First-principles data

PET-OMat-S (machine-learned potential) predicts that a neutral Nb vacancy (3-fold site) in Ta3Nb2VN6 (P3) (36-atom cell, from the pure elements) has a formation energy of 3.35 eV.

optB88-vdW gives a (112̄0) slab of ordered PbTe₀.₅S₀.₅ (R3̄m) (10.9 Å film) an electron affinity of 4.28 eV.

DFT (PBE) gives a sheet of La3LuTe12 (remark: doubtful) a density of states within about 0.4 eV of the Fermi level of 0.274 states/eV per atom.

DFT (PBEsol) gives the (010) surface of Ga3PAs2 (Imm2) (5.9 Å film) a surface energy of 0.76 J/m2.

PBE+D3(BJ) gives a sheet of SnMoS2Se2 (Cm) (2 layers) (remark: doubtful: the k-mesh, or the interpolation on it, may be too coarse) a density of states within about 0.2 eV of the Fermi level of 0.298 states/eV per atom.

PET-OMAD-S (machine-learned potential) gives a (0001) slab of Zn₃Cu (P6₃/mmc) (4.3 Å film) a surface energy of 1.04 J/m2.

PBE+D3(BJ) predicts that the neutral B interstitial (Bᵢ) in VSe₂ (P3̄m1) (under +1.5% of biaxial strain in the (0001) plane, 24-atom cell) has a largest shift of a host atom of 0.320 Å.

DFT (PBE) gives a (001) slab of Mo₂W₅ (C2/m) (10.5 Å film) a mean distance to the nearest neighbour of 2.644 Å, a distance between the film's outermost nuclei of 9.377 Å and a shortest distance between two atoms of 2.590 Å.

DFT (PBEsol) predicts that ordered Si₀.₅Ge₂.₅N₄ (Pm) has a density of 4.954 g/cm³, a mean distance to the nearest neighbour of 1.807 Å, a lattice constant a of 7.974 Å, a lattice constant b of 3.054 Å, a lattice constant c of 7.989 Å and a β of the conventional cell of 119.9 °.

DFT (PBEsol) gives a (010) slab of orthorhombic PtSi (Pnma) (3.6 Å film) a mean distance to the nearest neighbour of 2.420 Å, a distance between the film's outermost nuclei of 2.625 Å and a shortest distance between two atoms of 2.420 Å.

DFT (PBE) predicts that a (112̄0) slab of Ru (9.5 Å film) has a surface energy of 3.44 J/m2.

DFT (PBEsol) predicts that a (101̄0) slab of L11 CuNi (R3̄m) (6.4 Å film) has a mean distance to the nearest neighbour of 2.405 Å, a distance between the film's outermost nuclei of 5.452 Å and a shortest distance between two atoms of 2.357 Å.

SCAN predicts that an As-for-Se substitution (As_{Se}) (site 3 of 3) in SnSSe (Cm) (12.5% As) (remark: doubtful) has a net spin moment of the cell of 0.333 μB and a largest spin moment on one atom of 0.085 μB.

DFT (PBEsol) gives In₅AlAs₆ (Cm) a lowest optical phonon at the zone centre (negative if imaginary) of 42.48 cm⁻¹.

r2SCAN meta-GGA gives the neutral I vacancy (V_{I}) in CsGeBr₂I (Pm) (30-atom cell, from the pure elements) (remark: doubtful: it includes the strain energy of another functional's geometry) a formation energy of 2.32 eV.

SevenNet-0 (machine-learned potential) gives NaNbO3 (R3c) a formation energy of -2.45 eV/atom. When NaNbO3 (Pbcm) is measured, the formation enthalpy is -1315.9 kJ/mol (298 K).

DFT (PBEsol) predicts that a (010) slab of In₃P₂Sb (Imm2) (12.9 Å film) has an electron affinity of 4.14 eV.

r2SCAN meta-GGA predicts that the (11-20) surface of CoAuIn2Al2 (R-3m) (4.2 Å film) has a density of states within about 0.2 eV of the Fermi level of 0.597 states/eV per atom.

WC gives a (100) slab of ordered In₀.₅Ga₀.₅S (Pmn2₁) (5.7 Å film) (remark: doubtful: it includes the strain energy of another functional's geometry) a surface energy of 0.70 J/m2.

MACE-MPA-0 (machine-learned potential) predicts that the (100) surface of Mg3Zn2O5 (C2/m) (4.3 Å film) has a surface energy of 2.21 J/m2.

vdW-DF-C09 predicts that Ni₂CoSi₆ (Immm) has a calculated band gap of 0.00 eV.

LAK gives Ga₂In₂N₃As (Cm) (remark: doubtful: it includes the strain energy of another functional's geometry) a formation energy of -0.04 eV/atom.

DFT-LDA predicts that a free-standing 2D crystal of BiSnSbTe₄ (R3m) (2 layers) (remark: doubtful) has an electron affinity of 4.61 eV.

DFT (PBEsol) predicts that the (11-20) surface of HfOTe (P3m1) (8.8 Å film) has an electron affinity of 4.48 eV.

r²SCAN+D3(BJ) predicts that an I-for-Te substitution (I_{Te}) in BiSbSe₂Te (R3m) (1 in 7) has a substitution energy of 0.21 eV.

SevenNet-0 (machine-learned potential) gives InGaAl2O6 (R3) a shear modulus (Hill average) of 83.02 GPa, a Young's modulus (Hill average) of 212.3 GPa, an elastic constant C11 of 336.6 GPa, an elastic constant C12 of 137.8 GPa, an elastic constant C13 of 67.38 GPa and an elastic constant C33 of 254.2 GPa.

HSE06@PBE predicts that a (112̄0) slab of AlInCTe (R3m) (7.7 Å film) has an ionization energy of 5.32 eV.

DFT (PBEsol) gives a (110) slab of LaO (Fm3̄m) (9.0 Å film) a mean distance to the nearest neighbour of 2.457 Å, a distance between the film's outermost nuclei of 7.176 Å and a shortest distance between two atoms of 2.381 Å.

DFT (PBEsol) gives K2TeO3 (P-3) a mean electron effective mass of 1.15 m_e.

DFT-LDA gives a Bi-for-Mo substitution (Bi_{Mo}) in 2H-MoS₂ (1 in 8) (remark: doubtful) a net spin moment of the cell of 0.000 μB and a largest spin moment on one atom of 0.000 μB.

PET-OMat-S (machine-learned potential) gives TaAg₂CuS₂Te₂ (Cmm2) a shear modulus (Hill average) of 14.73 GPa, a Young's modulus (Hill average) of 37.05 GPa, a highest zone-centre vibration of the computed cell of 386.7 cm⁻¹ and an energy of mixing from Cu3TaS2Te2 and Ag3TaS2Te2 in the Cmm2 structure of -9.579 meV/atom.

HSE06@PBE predicts that a (100) slab of Ga₂AlN₃ (Imm2) (9.5 Å film) has a calculated smallest direct gap of 3.325 eV. In experiments on Ga2AlN3 (alloy, P63mc), the band gap is 4.09 eV (film, photoluminescence peak).